Relaxed structures from a DFT study of interstitial B in GaP (F-43m)

They can include metastable forms and reference structures, such as a clean host or a free molecule. Learned potentials proposed many of the starting structures, and made any amorphous part.

A periodic cell (BGa27P27, charge +1), relaxed in DD-RSH-CAM:
55
Lattice="-8.178 0 8.178 0 8.178 8.178 -8.178 8.178 0" pbc="T T T"
Ga -5.487 2.765 2.747
P -9.533 9.518 4.042
P -4.069 4.091 4.091
P -6.825 6.824 4.058
Ga -5.484 5.432 5.418
Ga -8.18 8.179 5.435
Ga -2.841 8.15 5.381
Ga -13.491 8.26 5.432
Ga -5.514 10.914 5.433
Ga -10.803 10.961 5.417
Ga -8.161 2.712 5.47
Ga -10.894 5.455 5.456
P -6.806 4.07 6.823
P -9.516 6.804 6.805
P -4.158 6.806 6.798
P -6.843 9.548 6.81
P -12.125 9.584 6.789
P -9.514 12.332 6.847
Ga -2.876 5.37 8.149
Ga -13.525 10.915 8.103
Ga -13.52 5.44 8.249
Ga -8.17 5.442 8.173
B -15.314 8.129 8.163
Ga -0.913 8.113 8.22
Ga -10.839 8.181 8.18
Ga -5.496 8.183 8.178
Ga -8.173 10.927 8.184
Ga -2.848 10.981 8.2
P -14.811 9.447 9.4
P -9.528 4.057 9.517
P -6.838 6.815 9.546
P -4.161 9.566 9.549
P -6.82 12.312 9.534
P -12.14 6.787 9.575
P -9.51 9.555 9.554
P -12.316 12.226 9.581
P -9.884 14.832 9.722
Ga -8.17 2.627 10.798
Ga -5.506 5.439 10.907
Ga -13.545 8.105 10.904
Ga -8.164 8.192 10.923
Ga -10.89 10.899 10.905
Ga -8.2 13.636 10.905
Ga -10.815 5.418 10.954
Ga -2.886 8.213 10.989
P -12.318 9.572 12.236
P -15.063 12.256 12.249
P -9.508 6.84 12.314
P -6.797 9.537 12.297
P -9.536 12.25 12.286
P -12.315 14.948 12.292
Ga -16.3 13.725 13.721
P -9.788 9.664 14.884
P -12.317 12.287 14.949
P -14.733 15.101 15.052

A periodic cell (BGa27P27, net moment 1 μB), relaxed in DD-RSH-CAM with forces of up to 0.20 eV/Å left:
55
Lattice="-8.178 0 8.178 0 8.178 8.178 -8.178 8.178 0" pbc="T T T"
Ga -5.473 5.47 0.012
Ga -5.454 2.736 2.735
Ga -0.094 2.685 2.766
Ga -5.325 8.098 2.79
P -4.096 4.114 4.086
P -6.854 6.852 4.058
P -9.6 9.534 4.116
Ga -2.691 2.764 5.415
Ga -5.468 5.499 5.419
Ga -8.166 2.713 5.467
Ga -10.918 5.457 5.465
Ga -13.659 8.202 5.507
Ga -8.206 8.203 5.46
Ga -5.485 10.922 5.459
Ga -8.154 13.625 5.47
P -12.167 9.571 6.735
P -6.816 4.128 6.799
P -9.541 6.812 6.823
P -4.1 6.831 6.807
P -6.831 9.544 6.824
P -9.548 12.287 6.821
Ga -5.196 2.95 8.012
Ga -8.179 5.461 8.199
Ga -2.74 5.468 8.172
Ga -0.141 8.142 8.239
Ga -10.902 8.182 8.184
Ga -5.457 8.19 8.181
Ga -8.189 10.92 8.179
Ga -2.75 10.922 8.181
P -14.129 9.119 8.901
P -9.536 4.077 9.535
P -6.824 6.835 9.548
P -9.536 9.545 9.542
P -4.099 9.546 9.549
P -12.194 6.738 9.561
P -12.225 12.334 9.604
P -6.824 12.268 9.553
P -9.626 14.95 9.594
B -15.65 9.476 9.723
Ga -10.852 5.419 10.916
Ga -5.493 5.469 10.931
Ga -8.19 8.184 10.921
Ga -2.784 8.171 10.944
Ga -10.881 10.905 10.912
Ga -8.2 13.616 10.903
P -15.028 12.245 12.249
P -9.532 6.81 12.291
P -6.813 9.543 12.273
P -12.262 9.574 12.288
P -9.535 12.265 12.3
P -12.319 14.992 12.317
Ga -10.899 8.186 13.632
P -9.561 9.559 15.001
P -12.295 12.281 14.997
P -15.042 15.013 15.035

A periodic cell (BGa27P27, charge -1), relaxed in DD-RSH-CAM:
55
Lattice="-8.178 0 8.178 0 8.178 8.178 -8.178 8.178 0" pbc="T T T"
Ga -5.439 2.77 2.681
Ga -2.799 5.238 2.728
Ga -8.175 10.842 2.684
P -4.107 3.983 4.148
P -6.8 6.818 4.055
P -9.543 9.503 4.077
Ga -8.173 2.769 5.419
Ga -5.441 5.44 5.418
Ga -8.178 8.144 5.442
Ga -5.41 10.812 5.449
Ga -10.912 5.475 5.467
Ga -13.536 8.237 5.504
Ga -10.951 10.777 5.517
P -9.582 12.346 6.684
P -6.707 3.983 6.754
P -9.453 6.73 6.813
P -4.103 6.866 6.758
P -6.834 9.517 6.824
P -12.063 9.335 6.972
Ga -8.168 11.072 8.027
Ga -8.13 5.238 8.061
Ga -13.567 5.473 8.124
Ga -2.741 5.488 8.115
Ga -13.517 10.775 8.085
Ga -2.735 10.78 8.124
Ga -5.577 8.087 8.241
Ga -10.121 7.604 8.912
P -9.784 9.945 9.256
P -9.562 3.972 9.475
P -14.96 9.503 9.495
P -4.14 9.48 9.52
P -12.35 12.347 9.451
P -6.792 12.316 9.483
P -9.541 15.001 9.493
P -6.995 6.582 9.581
P -12.22 6.732 9.58
B -8.655 7.064 10.378
Ga -8.286 9.004 10.752
Ga -5.492 5.42 10.914
Ga -13.59 8.145 10.857
Ga -2.738 8.153 10.891
Ga -11.012 11.074 10.869
Ga -8.174 13.652 10.863
P -9.457 6.583 12.037
P -12.211 9.517 12.206
P -9.553 12.313 12.246
P -6.734 9.645 12.297
P -14.955 12.153 12.258
P -12.294 14.981 12.255
Ga -8.122 5.421 13.541
Ga -10.795 8.086 13.461
P -9.516 9.482 14.895
P -14.961 14.978 14.923
P -12.242 12.213 14.969
Ga -8.146 8.155 16.297

A periodic cell (BGa27P27, charge -2, net moment 1 μB), relaxed in DD-RSH-CAM with forces of up to 0.13 eV/Å left:
55
Lattice="-8.178 0 8.178 0 8.178 8.178 -8.178 8.178 0" pbc="T T T"
Ga -5.481 5.507 0.025
Ga -8.249 8.159 0.274
Ga -5.47 2.745 2.746
Ga -5.697 8.201 2.752
P -9.447 9.537 3.975
P -4.08 4.114 4.078
P -6.88 6.747 4.163
Ga -2.557 2.753 5.266
Ga -8.194 2.678 5.535
Ga -5.47 5.447 5.457
Ga -10.933 5.451 5.49
Ga -8.237 8.168 5.463
Ga -13.658 8.233 5.574
P -12.056 9.634 6.6
P -6.838 4.132 6.823
P -4.11 6.83 6.812
P -6.849 9.545 6.816
P -9.545 12.288 6.791
P -9.588 6.833 6.864
Ga -5.102 3.032 7.918
Ga -10.898 2.742 8.195
Ga -8.211 5.465 8.208
Ga -2.75 5.452 8.167
Ga -11.008 8.228 8.194
Ga -5.47 8.2 8.188
Ga -8.207 10.925 8.182
P -13.951 9.212 8.548
P -9.569 9.548 9.547
P -9.517 4.068 9.579
P -6.841 6.846 9.561
P -12.323 6.855 9.605
P -4.099 9.548 9.567
P -6.845 12.282 9.561
P -12.23 12.357 9.611
P -9.663 14.895 9.607
B -15.311 9.262 9.786
Ga -16.19 10.787 10.748
Ga -10.921 5.468 10.86
Ga -8.216 8.195 10.942
Ga -10.962 10.864 10.932
Ga -5.486 5.491 10.951
Ga -8.247 13.589 10.961
Ga -10.94 16.338 10.956
P -15.031 12.261 12.247
P -9.563 6.804 12.29
P -12.357 9.502 12.264
P -6.824 9.549 12.3
P -9.586 12.204 12.335
P -12.318 15.015 12.342
Ga -10.917 8.211 13.633
Ga -13.655 10.928 13.627
Ga -16.314 13.652 13.661
P -12.306 12.274 15.033
P -9.543 9.483 15.08
P -15.065 15.045 15.067

A periodic cell (BGa27P27, charge -3), relaxed in DD-RSH-CAM:
55
Lattice="-8.178 0 8.178 0 8.178 8.178 -8.178 8.178 0" pbc="T T T"
Ga -2.703 2.725 0.025
Ga -8.164 8.169 0.278
Ga -5.476 2.719 2.771
Ga -5.718 8.114 2.777
Ga -10.94 8.155 2.801
P -9.357 9.523 3.913
P -4.074 4.103 4.082
P -6.921 6.719 4.214
Ga -2.421 2.819 5.157
Ga -5.47 10.899 5.435
Ga -8.222 2.707 5.529
Ga -5.468 5.448 5.466
Ga -10.948 5.497 5.526
Ga -8.294 8.133 5.518
Ga -13.683 8.331 5.709
P -11.933 9.722 6.438
P -6.878 4.172 6.812
P -4.111 6.831 6.829
P -6.862 9.538 6.817
P -9.522 12.301 6.793
P -9.723 6.923 6.949
Ga -5.066 3.068 7.746
Ga -8.274 5.521 8.172
Ga -2.737 5.463 8.185
Ga -5.488 8.198 8.201
Ga -8.244 10.887 8.192
Ga -5.491 13.616 8.224
Ga -11.397 8.434 8.356
P -13.788 9.243 8.42
P -9.473 4.041 9.578
P -6.86 6.838 9.567
P -9.64 9.546 9.556
P -4.101 9.539 9.575
P -6.874 12.237 9.579
P -12.268 12.345 9.56
P -9.634 14.923 9.609
P -12.344 6.729 9.674
B -15.115 9.223 9.729
Ga -16.067 10.733 10.655
Ga -10.886 5.413 10.88
Ga -8.239 8.204 10.933
Ga -11 10.885 10.935
Ga -5.461 5.506 10.951
Ga -8.263 13.575 10.976
P -15.011 12.243 12.222
P -9.552 6.791 12.295
P -12.355 9.46 12.255
P -6.853 9.546 12.329
P -9.636 12.232 12.347
P -12.352 15.058 12.379
Ga -10.907 8.208 13.642
Ga -16.289 13.631 13.65
P -12.304 12.237 15.035
P -9.516 9.466 15.088
P -15.049 14.992 15.069

A periodic cell (BGa27P27, net moment 1 μB), relaxed in HSE06 with forces of up to 0.36 eV/Å left:
55
Lattice="-8.178 0 8.178 0 8.178 8.178 -8.178 8.178 0" pbc="T T T"
Ga -2.71 2.718 0.014
Ga -8.166 8.162 0.011
Ga -8.165 5.464 2.735
Ga -10.901 8.16 2.743
Ga -8.17 10.895 2.737
Ga -2.719 5.415 2.751
P -4.074 4.045 4.117
P -6.785 6.806 4.104
P -9.532 9.525 4.097
Ga -8.171 8.162 5.445
Ga -8.141 2.688 5.463
Ga -5.431 5.426 5.462
Ga -13.62 8.191 5.471
Ga -2.701 8.166 5.473
Ga -10.881 10.871 5.489
Ga -5.447 10.886 5.465
P -9.509 12.348 6.729
P -6.771 4.044 6.825
P -9.495 6.741 6.781
P -4.082 6.807 6.825
P -6.801 9.517 6.826
P -12.216 9.473 6.864
Ga -8.042 11.083 8.06
Ga -8.136 5.415 8.176
Ga -10.861 7.996 8.195
Ga -5.436 8.163 8.204
Ga -13.591 10.868 8.201
Ga -10.901 13.621 8.19
Ga -5.444 13.619 8.178
P -10.135 10.532 8.973
P -9.522 4.078 9.55
P -6.817 6.808 9.537
B -9.505 8.957 9.532
P -12.281 6.751 9.572
P -14.986 9.529 9.552
P -4.074 9.53 9.557
P -6.77 12.28 9.582
P -12.366 12.352 9.583
P -9.537 14.978 9.553
Ga -5.517 5.502 10.938
Ga -8.231 8.14 10.854
Ga -13.619 8.169 10.897
Ga -5.447 10.867 10.933
Ga -11.038 11.114 11.075
P -6.837 9.494 12.247
P -9.551 6.815 12.262
P -12.257 9.52 12.288
P -14.99 12.259 12.281
P -9.492 12.284 12.321
P -12.271 14.987 12.287
Ga -8.157 5.507 13.575
Ga -10.906 13.619 13.636
P -9.522 9.531 15.01
P -12.255 12.246 15.003
P -14.982 14.989 14.998

A periodic cell (BGa27P27, net moment 1 μB), relaxed in DD-RSH-CAM with forces of up to 0.28 eV/Å left:
55
Lattice="-8.178 0 8.178 0 8.178 8.178 -8.178 8.178 0" pbc="T T T"
Ga -2.711 2.715 0.016
Ga -8.162 8.153 0.009
Ga -8.167 5.454 2.733
Ga -10.899 8.155 2.746
Ga -5.447 8.157 2.727
Ga -8.168 10.892 2.736
Ga -5.432 2.685 2.763
Ga -2.719 5.418 2.757
P -4.069 4.05 4.123
P -6.793 6.797 4.108
P -9.527 9.523 4.097
Ga -8.142 2.683 5.471
Ga -5.431 5.426 5.47
Ga -13.616 8.193 5.467
Ga -8.173 8.159 5.452
Ga -2.701 8.158 5.472
Ga -10.88 10.867 5.489
Ga -5.448 10.888 5.461
P -9.496 12.343 6.723
P -6.78 4.048 6.831
P -9.502 6.748 6.793
P -4.073 6.802 6.83
P -6.796 9.511 6.824
P -12.221 9.477 6.862
Ga -8.024 11.068 8.07
Ga -8.144 5.415 8.184
Ga -10.866 8.012 8.21
Ga -5.434 8.157 8.205
Ga -13.593 10.868 8.203
Ga -10.89 13.61 8.191
Ga -5.445 13.614 8.173
P -10.18 10.577 8.911
P -6.832 6.821 9.538
B -9.532 9.032 9.543
P -9.529 4.076 9.554
P -12.287 6.749 9.572
P -14.985 9.521 9.554
P -4.071 9.524 9.556
P -12.357 12.345 9.585
P -6.76 12.274 9.589
P -9.533 14.979 9.552
Ga -8.235 8.175 10.846
Ga -5.518 5.507 10.929
Ga -11.021 11.077 11.067
P -6.832 9.499 12.249
P -9.542 6.823 12.253
P -12.262 9.511 12.289
P -14.987 12.26 12.273
P -9.489 12.276 12.321
P -12.272 14.985 12.286
Ga -8.152 5.506 13.567
Ga -10.906 13.617 13.637
P -9.527 9.523 15.013
P -12.257 12.244 15.001
P -14.974 14.987 14.99

A periodic cell (BGa27P27, charge +2, atomic moments summing to 0.6 μB), relaxed in r2SCAN with forces of up to 0.20 eV/Å left:
55
Lattice="-8.178 0 8.178 0 8.178 8.178 -8.178 8.178 0" pbc="T T T"
Ga -2.682 2.716 0.081
Ga -5.437 5.477 0.087
Ga -8.2 8.233 0.094
Ga -5.451 2.759 2.758
Ga -8.171 5.476 2.756
Ga -5.442 8.206 2.763
P -4.081 4.111 4.101
P -6.81 6.836 4.1
P -9.533 9.559 4.076
Ga -2.722 2.745 5.432
Ga -5.447 5.473 5.445
Ga -8.172 8.199 5.431
Ga -8.192 2.728 5.468
Ga -5.544 0.068 5.579
Ga -10.845 5.379 5.583
Ga -0.036 5.563 5.591
Ga -5.356 10.874 5.592
P -6.82 4.105 6.79
P -4.082 6.843 6.793
P -9.554 6.878 6.814
P -12.23 9.54 6.805
P -6.856 9.58 6.817
P -9.519 12.255 6.802
Ga -5.475 2.696 8.092
Ga -8.229 5.442 8.109
Ga -2.669 5.491 8.086
Ga -5.429 8.253 8.102
Ga -10.907 8.206 8.223
Ga -8.176 10.943 8.222
P -6.935 6.955 9.385
P -12.15 12.178 9.354
P -9.518 4.138 9.582
P -12.25 6.852 9.591
P -14.951 9.588 9.576
P -9.54 9.569 9.572
P -4.119 9.55 9.565
P -6.816 12.285 9.583
P -9.56 14.977 9.566
Ga -5.418 5.499 10.182
Ga -8.136 2.784 10.893
Ga -10.899 5.487 10.942
Ga -2.735 8.195 10.856
Ga -10.894 10.931 10.949
Ga -8.195 8.226 10.963
B -13.631 13.638 12.243
P -9.526 6.833 12.3
P -12.262 9.576 12.293
P -6.805 9.562 12.291
P -9.537 12.29 12.291
P -12.346 14.925 12.447
P -14.916 12.353 12.498
Ga -10.885 8.217 13.645
P -9.533 9.552 15.037
P -12.235 12.266 15.122
P -15.001 15.034 15.126

A periodic cell (BGa27P27, charge +2, atomic moments summing to 0.6 μB), relaxed in r2SCAN with forces of up to 0.22 eV/Å left:
55
Lattice="-8.178 0 8.178 0 8.178 8.178 -8.178 8.178 0" pbc="T T T"
Ga -2.802 2.801 0.02
Ga -0.049 2.743 2.719
Ga -5.437 2.765 2.744
Ga -8.133 5.479 2.737
Ga -2.819 0.038 2.783
Ga -5.32 8.104 2.785
P -4.045 4.1 4.098
P -6.789 6.838 4.094
P -9.517 9.524 4.07
Ga -5.313 0.113 5.416
Ga -8.12 2.774 5.433
Ga -5.435 5.453 5.439
Ga -2.796 8.168 5.401
Ga -10.809 10.96 5.431
Ga -10.86 5.492 5.454
Ga -8.147 8.201 5.459
Ga -5.473 10.925 5.459
P -6.791 4.109 6.824
P -9.499 6.833 6.814
P -4.113 6.831 6.811
P -12.133 9.583 6.806
P -6.804 9.562 6.821
P -9.505 12.316 6.858
Ga -5.325 2.794 8.085
Ga -2.812 5.422 8.157
Ga -8.146 5.484 8.179
B -15.018 8.186 8.176
Ga -10.817 8.203 8.193
Ga -5.458 8.199 8.183
Ga -0.723 8.224 8.212
Ga -8.14 10.932 8.189
Ga -13.49 5.422 8.275
P -9.516 4.096 9.51
P -6.803 6.837 9.549
P -14.812 9.473 9.462
P -4.11 9.569 9.548
P -6.789 12.303 9.547
P -12.136 6.812 9.573
P -9.491 9.578 9.557
P -12.278 12.265 9.578
P -9.728 14.903 9.659
Ga -10.823 5.441 10.948
Ga -5.472 5.472 10.907
Ga -8.14 8.213 10.908
Ga -10.859 10.932 10.9
P -9.501 6.865 12.289
P -12.268 9.604 12.254
P -6.781 9.56 12.281
P -15.005 12.285 12.275
P -9.512 12.296 12.267
P -12.281 14.98 12.29
Ga -8.19 5.51 13.67
P -9.697 9.682 14.872
P -12.266 12.307 14.952
P -14.76 15.079 15.07

A periodic cell (BGa27P27, atomic moments summing to 0.5 μB), relaxed in r2SCAN with forces of up to 0.13 eV/Å left:
55
Lattice="-8.178 0 8.178 0 8.178 8.178 -8.178 8.178 0" pbc="T T T"
Ga -5.324 5.389 0.085
Ga -5.468 8.166 2.705
Ga -2.675 5.431 2.755
P -4.088 4.087 4.075
P -6.824 6.806 4.082
P -9.535 9.53 4.063
Ga -5.205 0.167 5.258
Ga -2.685 2.746 5.408
Ga -10.895 5.449 5.448
Ga -5.458 5.445 5.442
Ga -8.188 8.174 5.442
Ga -2.75 8.172 5.434
Ga -5.478 10.908 5.436
Ga -0.094 5.412 5.499
P -6.814 4.073 6.808
P -9.542 6.806 6.813
P -4.103 6.805 6.809
P -6.824 9.533 6.804
P -12.165 9.631 6.788
P -9.599 12.222 6.814
P -14.144 7.445 7.262
Ga -10.902 2.727 8.175
Ga -8.18 5.439 8.171
Ga -2.777 5.41 8.174
Ga -0.168 8.114 8.194
Ga -10.892 8.184 8.174
Ga -5.461 8.175 8.17
Ga -13.656 10.856 8.16
Ga -8.199 10.897 8.151
P -9.525 4.07 9.542
P -6.821 6.805 9.532
P -15.046 9.479 9.501
P -9.532 9.541 9.549
P -4.099 9.542 9.527
P -12.316 12.227 9.542
P -6.844 12.288 9.505
P -12.179 6.797 9.619
P -9.625 14.94 9.575
Ga -5.492 5.427 10.902
Ga -8.175 8.164 10.903
Ga -2.737 8.174 10.888
Ga -16.332 10.883 10.896
Ga -10.923 10.893 10.901
Ga -5.46 10.935 10.865
Ga -8.197 13.632 10.909
P -6.806 9.554 12.237
P -12.236 14.956 12.21
P -9.541 6.817 12.27
P -12.297 9.532 12.257
P -9.544 12.242 12.26
P -15.034 12.278 12.29
Ga -8.177 10.897 13.63
P -9.574 9.542 14.968
P -12.262 12.248 14.971
B -15.66 14.825 15.036

A periodic cell (BGa27P27, atomic moments summing to 0.6 μB), relaxed in r2SCAN with forces of up to 0.28 eV/Å left:
55
Lattice="-8.178 0 8.178 0 8.178 8.178 -8.178 8.178 0" pbc="T T T"
Ga -2.719 2.72 0.006
Ga -5.448 5.447 0.002
Ga -8.167 8.167 0.005
Ga -8.171 5.464 2.734
Ga -10.901 8.165 2.739
Ga -8.173 10.897 2.731
Ga -5.445 2.69 2.754
Ga -2.724 5.417 2.754
P -4.08 4.049 4.118
P -6.793 6.81 4.102
P -9.529 9.526 4.095
Ga -10.906 5.445 5.461
Ga -5.44 5.43 5.463
Ga -13.609 8.195 5.469
Ga -8.176 8.166 5.453
Ga -2.708 8.168 5.462
Ga -10.884 10.873 5.483
Ga -5.46 10.895 5.463
P -9.515 12.352 6.725
P -6.782 4.044 6.823
P -9.499 6.744 6.789
P -4.084 6.81 6.818
P -6.809 9.523 6.83
P -12.208 9.477 6.867
Ga -8.042 11.098 8.056
Ga -8.141 5.412 8.181
Ga -10.855 8.002 8.211
Ga -5.439 8.165 8.198
Ga -13.593 10.867 8.196
Ga -10.9 13.63 8.184
P -10.081 10.504 9.03
P -9.533 4.076 9.548
P -6.806 6.797 9.533
P -9.534 14.986 9.548
P -12.287 6.754 9.573
B -9.493 8.907 9.556
P -14.985 9.527 9.552
P -4.076 9.529 9.551
P -12.358 12.349 9.57
P -6.77 12.284 9.582
Ga -5.504 5.496 10.929
Ga -8.201 8.112 10.865
Ga -13.622 8.171 10.903
Ga -11.046 11.117 11.071
P -6.831 9.491 12.246
P -9.547 6.807 12.265
P -12.265 9.53 12.289
P -14.994 12.264 12.271
P -9.496 12.285 12.32
P -12.266 14.987 12.282
Ga -8.159 5.503 13.581
Ga -8.145 10.862 13.636
P -9.531 9.529 15.003
P -12.265 12.251 14.999
P -14.978 14.993 14.993
